According to HSE, CsNiAsO4 (R-3) has a free path beyond which half of the heat is carried at 300 K by the Boltzmann equation in HSE06 of 45.9 nm and a share of the heat-carrying phonons' scattering that is by four-phonon collisions at 300 K by the Boltzmann equation in HSE06 of 6.2 %.

According to r²SCAN, NaCu3Al9 (C2/m) has a net moment of 0.00 μB/atom.

At the Boltzmann equation in PET-OMat, on a structure that the potential relaxed and DFT didn't level, AgCrO4 (P-1) (temperature: 300) (remark: without scattering by spins) shows a lattice thermal conductivity along b at 300 K by the Boltzmann equation in a learned potential of 1.41 W/(m K) and a lattice thermal conductivity along c at 300 K by the Boltzmann equation in a learned potential of 1.65 W/(m K).

According to r²SCAN, Sc5Pt2 (Ibam) has a volume of 20.5 Å³/atom.

According to r²SCAN, As4Os (C2221, No. 20) has a lattice thermal conductivity along a at 300 K by the Boltzmann equation in r2SCAN of 14.44 W/(m K), a lattice thermal conductivity along b at 300 K by the Boltzmann equation in r2SCAN of 11.09 W/(m K), a lattice thermal conductivity along c at 300 K by the Boltzmann equation in r2SCAN of 11.43 W/(m K), a free path beyond which half of the heat is carried at 300 K by the Boltzmann equation in r2SCAN of 78.7 nm, a mean lattice thermal conductivity with one isotope of each element at 300 K by the Boltzmann equation in r2SCAN of 12.36 W/(m K) and a share of the heat-carrying phonons' scattering that is by four-phonon collisions at 300 K by the Boltzmann equation in r2SCAN of 2.7 %.

At the HSE level, copper indium telluride (CuInTe2) (I-42d, No. 122) shows a calculated least direct gap of 1.02 eV. Experiment gives it a band gap of 1.06 eV.

According to Boltzmann equation in r2SCAN+rVV10, with Se's mass set to 127.6, Cd2TeSe (P-4m2) (temperature: 300, mass of: Se, mass: 127.6) has a share of the lattice thermal conductivity that is tunnelling between modes at 300 K by the Boltzmann equation in r2SCAN, with one element's mass changed of 1.86 %, a share of the heat-carrying phonons' scattering that is by four-phonon collisions at 300 K by the Boltzmann equation in r2SCAN, with one element's mass changed of 33.0 %, a free path beyond which half of the heat is carried at 300 K by the Boltzmann equation in r2SCAN, with one element's mass changed of 74.3 nm, a lattice thermal conductivity along a at 300 K by the Boltzmann equation in r2SCAN, with one element's mass changed of 3.78 W/(m K), a lattice thermal conductivity along b at 300 K by the Boltzmann equation in r2SCAN, with one element's mass changed of 3.78 W/(m K) and a lattice thermal conductivity along c at 300 K by the Boltzmann equation in r2SCAN, with one element's mass changed of 3.52 W/(m K).

According to Boltzmann equation in r2SCAN, BiPtS (P213) has a share of the lattice thermal conductivity that is tunnelling between modes at 300 K by the Boltzmann equation in r2SCAN of 4.44 % and a mean width of the phonons, as a share of their frequency, in r2SCAN at 300 K of 2.2 %.

According to r2SCAN, at 300 K with vibrations, orthorhombic nickel germanide has a volume at 300 K with vibrations by r2SCAN of 13.46 Å³ per atom. When it is measured, the volume is 13.40 Å³/atom (diffraction).

According to r²SCAN, TaSe5 (Cmcm) has a width of the hyperbolic range of photon energy of 0.14 eV, a chroma C* of 6, a lightness L* of 67, a redness a* of 2, a yellowness b* of 6 and a least plasma energy over polarisations of 0.68 eV.

At the r²SCAN level, AgBaCa (P21/c, No. 14) shows a volume of 38.1 Å³/atom.

According to r²SCAN, RuTa6W5 (Immm, No. 71) has a bulk modulus of 263 GPa.

According to Boltzmann equation in r2SCAN+U, with In's mass set to 27, BiMnInO5 (Pbam) (temperature: 300, mass of: In, mass: 27.0) has a mean width of the phonons, as a share of their frequency, at 300 K by the Boltzmann equation in r2SCAN+U, with one element's mass changed of 2.17 %, a share of the lattice thermal conductivity that is tunnelling between modes at 300 K by the Boltzmann equation in r2SCAN+U, with one element's mass changed of 13.62 %, a share of the heat-carrying phonons' scattering that is by four-phonon collisions at 300 K by the Boltzmann equation in r2SCAN+U, with one element's mass changed of 7.6 % and a free path beyond which half of the heat is carried at 300 K by the Boltzmann equation in r2SCAN+U, with one element's mass changed of 38.0 nm.

At the r²SCAN level, Y3InS6 (Cmc21) shows a lattice thermal conductivity along a at 300 K by the Boltzmann equation in r2SCAN of 2.98 W/(m K), a lattice thermal conductivity along b at 300 K by the Boltzmann equation in r2SCAN of 2.21 W/(m K), a lattice thermal conductivity along c at 300 K by the Boltzmann equation in r2SCAN of 3.37 W/(m K), a free path beyond which half of the heat is carried at 300 K by the Boltzmann equation in r2SCAN of 52.8 nm, a mean lattice thermal conductivity with one isotope of each element at 300 K by the Boltzmann equation in r2SCAN of 2.86 W/(m K) and a share of the heat-carrying phonons' scattering that is by four-phonon collisions at 300 K by the Boltzmann equation in r2SCAN of 5.3 %.

According to r²SCAN, the (10-10) Bi2MnSc6 surface (P-62m, No. 189) has a surface energy of 0.97 J/m2.

According to r2SCAN+rVV10, SrReN3 (Pbcm) has a density of 6.81 g/cm³, an energy above competing phases of 54 meV/atom and a cohesive energy of 5.55 eV/atom.

According to r²SCAN, Fe2Zn3 (I4/mmm, No. 139) has a width of the hyperbolic range of photon energy of 0.00 eV, a chroma C* of 2, a lightness L* of 79, a redness a* of 0.00, a yellowness b* of 2 and a least plasma energy over polarisations of 6.33 eV.

According to r²SCAN, the (112) Cu5GeZn2 surface (I4/mmm, No. 139) has a surface energy of 1.31 J/m2.

According to r2SCAN+rVV10, Ag3AuTe2 (I4132) has a volume of 23.2 Å³/atom. As measured, it has a volume of 23.37 Å³/atom (diffraction).

At the HSE level, BeCdN4Si2 (I-4, No. 82) shows a calculated least direct gap of 4.93 eV.

At the r²SCAN level, the (10-14) BeNi3Sc2 surface (R-3m, No. 166) (no spin) shows a surface energy of 1.99 J/m2.

According to r²SCAN, Cr5Ga (Cmmm) (remark: only rough, in a semimetal) has a ratio of the second-greatest to the greatest of the three principal plasma energies of 0.48.

According to HSE, Mg3ZnO4 (I4/mmm) has a calculated band gap of 4.43 eV.

According to Boltzmann equation in PET-MAD, on a structure that the potential relaxed and DFT didn't, BaO6Ta4 (P4/mmm, No. 123) (temperature: 300) has a mean width of the phonons, as a share of their frequency, at 300 K by the Boltzmann equation in a learned potential of 0.63 %, a share of the lattice thermal conductivity that is tunnelling between modes at 300 K by the Boltzmann equation in a learned potential of 1.33 %, a share of the heat-carrying phonons' scattering that is by four-phonon collisions at 300 K by the Boltzmann equation in a learned potential of 9.0 % and a free path beyond which half of the heat is carried at 300 K by the Boltzmann equation in a learned potential of 30.3 nm.